Calculated properties

1. calcium iodide in P-3m1: PBE+D3 formation energy per atom -1.65 eV per atom [experiment: formation enthalpy -533.5 kJ/mol (single crystal, 298 K)]
2. spinel mercury chromium sulfide: PBE+U formation energy per atom -0.64 eV per atom
3. tetragonal thallium indium ditelluride in I4/mcm: optB88-vdW formation energy per atom -0.37 eV per atom
4. RbCoF3 in Pm-3m: BLYP formation energy per atom -2.31 eV per atom
5. Ce<sub>3</sub>Pd<sub>3</sub>Bi<sub>4</sub> in I-43d: BEEF-vdW formation energy per atom -0.75 eV per atom
6. α-sodium trioxovanadate(V) in C2/c: revPBE formation energy per atom -2.25 eV per atom [experiment: formation enthalpy -1147.7 kJ/mol (298 K)]
7. barium nickel fluoride in Cmc2<sub>1</sub>: DFT-r2SCAN formation energy per atom -3.24 eV per atom
8. C15 LaRu<sub>2</sub>: r²SCAN+D3 formation energy per atom -0.10 eV per atom
9. RbCuZrSe<sub>3</sub> in Cmcm: DFT-r2SCAN formation energy per atom -1.33 eV per atom
10. copper aluminate in Fd-3m: vdW-DF3-opt2 formation energy per atom -2.46 eV per atom [experiment: formation enthalpy -1823 kJ/mol (298 K)]
11. KZn₄(BO₃)₃ in P2/c: vdW-DF3-opt2 formation energy per atom -2.07 eV per atom
12. orthorhombic chromium arsenide: PBE+D3 formation energy per atom -0.23 eV per atom
13. NaCl-type ytterbium monoselenide: vdW-DF-cx formation energy per atom -2.01 eV per atom [experiment: formation enthalpy -443.9 kJ/mol (298 K, mean of second and third law, EuSe thermal functions used, Knudsen weight loss)]
14. C40 VSi2 in P6422: r²SCAN-L formation energy per atom -0.35 eV per atom [experiment: formation enthalpy -125.6 kJ/mol (hexagonal)]
15. olivine magnesium orthosilicate: optB88-vdW formation energy per atom -3.08 eV per atom [experiment: formation enthalpy -2174.4 kJ/mol (forsterite, 298 K, assessed for consistency with phase equilibria)]
16. half-Heusler DyNiSb: optB88-vdW formation energy per atom -0.93 eV per atom
17. Sm2O3 in C2/m: BLYP formation energy per atom -3.53 eV per atom [experiment: formation enthalpy -433.9 kcal/mol (monoclinic, 298.15 K)]
18. Heusler Rh2MnGe in Fm-3m, on the r2SCAN structure: RPA (remark: from α-Mn) formation energy per atom -0.56 eV per atom
19. molybdenum borocarbide in Cmcm: HSE06+D3 formation energy per atom -0.32 eV per atom
20. LiZnPO4 in Cc: PBE0 formation energy per atom -2.28 eV per atom
21. AlB2-type tantalum diboride in P6/mmm: MACE-MPA-0 (a learned potential that was trained on PBE), at its own relaxed structure and not DFT's formation energy per atom -0.67 eV per atom [experiment: formation enthalpy -52 kcal/mol (AlB2 type, 298 K)]
22. rock-salt CaO in Fm-3m: PET-OMat (a learned potential that was trained on PBE), at its own relaxed structure and not DFT's formation energy per atom -2.95 eV per atom [experiment: formation enthalpy -635.09 kJ/mol, or -3.2911 eV/atom (lime, 298 K, calorimetry)]
23. PbTaSe2 in P-6m2: B3LYP formation energy per atom -0.74 eV per atom
24. wurtzite zinc(II) oxide in P6<sub>3</sub>mc: revPBE formation energy per atom -1.31 eV per atom [experiment: formation enthalpy -83.17 kcal/mol, or -1.803 eV/atom (wurtzite)]
25. CrB-type niobium monoboride: revPBE formation energy per atom -0.80 eV per atom
26. rock-salt rubidium chloride: DFT-r2SCAN formation energy per atom -2.22 eV per atom [experiment: formation enthalpy -433 kJ/mol (298 K)]
27. farringtonite trimagnesium phosphate in P2<sub>1</sub>/c: r²SCAN0 formation energy per atom -2.92 eV per atom [experiment: formation enthalpy -3780 kJ/mol (powder, 298 K, tabulated thermochemical value)]
28. α-gallium(II) telluride: SCAN formation energy per atom -0.36 eV per atom [experiment: formation enthalpy -78.8 kJ/mol (298 K, calorimetry)]
29. RbY(TeO<sub>3</sub>)<sub>2</sub> in Pnma: r²SCANh formation energy per atom -2.03 eV per atom
30. LiSrBO<sub>3</sub> in P2<sub>1</sub>/c: r²SCAN+rVV10 formation energy per atom -2.89 eV per atom
31. bismuth oxyselenide in I4/mmm: SCAN formation energy per atom -0.89 eV per atom [experiment: formation enthalpy -438 kJ/mol (give or take 0.035, at 298 K, from decomposition pressures)]
32. GdPt in Pnma: r²SCAN+D3 formation energy per atom -1.27 eV per atom [experiment: formation enthalpy -218.6 kJ/mol (powder, direct synthesis calorimetry)]